Formula  Space group  Case  experimental value  Theory  Remark  Result
D024 Pd₃Hf  No. 194  -  volume = 15.57 Å³/atom (diffraction)  DFT-PBEsol  -  average volume per atom 15.5 Å³ per atom
AlInSb₂  No. 115  under uniaxial strain of +1% in the [100] direction, other dimensions fixed  -  PET-MAD-S 1.6 (machine-learned potential)  -  energy difference ΔE with respect to the unstrained lattice 0.792 meV/atom; longitudinal stress in uniaxial tension (+) or compression (−) 0.796 GPa
NaSbSeTe  -  sheet, -1.2% uniaxial strain along a shortest lattice vector  -  DFT-PBEsol  -  hole effective mass m_h* harmonically averaged over directions 0.097 m_0; energy difference ΔE with respect to the unstrained lattice 0.776 meV/atom; uniaxial membrane stress (negative in compression) -0.848 N/m
paraelectric hexagonal yttrium manganite  -  opposite spins on successive (0001) layers  YMnO3 (P63cm): volume = 12.49 Å³/atom (diffraction)  DFT-PBEsol  -  average volume per atom 12.3 Å³ per atom
GeSi₂O₆  No. 21  +2% (100) biaxial strain, out-of-plane dimension fixed  -  DFT-PBEsol  -  ⟨d_NN⟩ 1.653 angstrom
Sn2VSe6  -  sheet, +0.75% biaxial strain in its plane  -  DFT-PBE  -  DOS near E_F (about ±0.2 eV) 0.490 states/eV per atom; spin polarization around the Fermi energy 52.47 %; largest single-site spin moment (m_max) 1.048 Bohr magnetons; energy difference ΔE with respect to the unstrained lattice 0.777 meV/atom; average in-plane stress (tensile positive) 0.486 N/m
Al₂EuSi₂  No. 164  -  saturation moment per atom = 1.4 μB (single crystal, in a saturating field, 2 K, SQUID magnetisation)  r²SCAN+rVV10  -  net spin moment 1.38 Bohr magnetons per atom
scandium nitride  No. 194  P63/mmc before relaxation  -  DFT-PBEsol  -  DOS near E_F (about ±0.2 eV) 0.091 states/eV per atom; energy difference ΔE vs. the rock salt (B1) structure 253.9 meV/atom
GaAl3B2N6  P3m1  -  -  DFT (LDA)  -  formation energy -1.15 eV/atom
GeSi₅  No. 8  -1.2% isotropic strain within the (001) plane  -  Tersoff (force field)  -  average volume per atom 22.1 Å³ per atom
Zr3Al3C5  P63/mmc  -4.5% biaxial strain in the (10-10) plane, other dimensions held  unstrained Zr3Al3C5 (P63/mmc): band gap = 0 eV (metallic, no gap)  DFT-PBEsol  -  calculated VBM–CBM gap 0.00 eV
Zr₂HfSe₆  No. 164  under 2 GPa  -  DFT-PBEsol  doubtful  DOS near E_F (about ±0.2 eV) 0.408 states/eV per atom
Mo₂SeTe₃  No. 187  -  -  rev-vdW-DF2  -  average volume per atom 24.1 Å³ per atom
YBiCr2O6  R3  +3.6% biaxial strain in the (0001) plane, other dimensions held  -  MACE-MPA-0 (machine-learned potential)  -  energy difference ΔE with respect to the unstrained lattice 38.88 meV/atom; average in-plane stress (σ_xx + σ_yy)/2 (tensile > 0) 12.35 GPa
Al₂Cu₃Ni₃  No. 160  under 3 GPa  -  DFT-r2SCAN  -  average volume per atom 11.3 Å³ per atom
Al₄As₃Sb  No. 160  +1.2% isotropic strain within the (10-10) plane  -  DFT-PBE  -  hole effective mass m_h* harmonically averaged over directions 0.250 m_0
ZnMgO₂  No. 123  -2.25% (100) biaxial strain, out-of-plane dimension fixed  Mg0.5Zn0.5O (alloy): band gap = 4.5 eV (film)  HSE06@PBE  -  calculated VBM–CBM gap 3.50 eV
LaRu3Si2  P6/mmm  -1.5% uniaxial strain along [0001]  -  DFT-PBE  without LO-TO splitting  highest optical phonon frequency at Γ 414 cm-1
LiAuSe  No. 123  -  -  DFT-PBEsol  -  DOS near E_F (about ±0.2 eV) 0.307 states/eV per atom; avg. Fermi velocity v_F 6.495 10⁵ m/s; elastic tensor component C11 23.43 GPa; elastic tensor component C12 30.74 GPa; elastic tensor component C13 23.10 GPa; elastic tensor component C33 250.1 GPa
2H-copper indium oxide  No. 194  under uniaxial strain of +3% in the [0001] direction, other dimensions fixed  -  PET-OMAD-S (machine-learned potential)  -  minimum optical phonon frequency ω_min at the Γ point (imaginary modes negative) 39.84 cm-1
MnCl2  C2/m  -  -  r²SCAN+rVV10  -  largest single-site spin moment (m_max) 4.459 Bohr magnetons
zinc-blende aluminum nitride  -  under uniaxial strain of +1.5% in the [111] direction, other dimensions fixed  -  DFT-r2SCAN  -  energy difference ΔE with respect to the unstrained lattice 3.360 meV/atom; longitudinal stress in uniaxial tension (+) or compression (−) 7.003 GPa
Co₂CdMg₃Te₆  No. 6  -  -  SevenNet-l3i5 (machine-learned potential)  without LO-TO splitting  highest optical phonon frequency at Γ 262 cm-1
strontium metaniobate  No. 123  -  SrNb2O6 (P21/c): volume = 13.18 Å³/atom (diffraction)  DFT-PBEsol  -  average volume per atom 13.6 Å³ per atom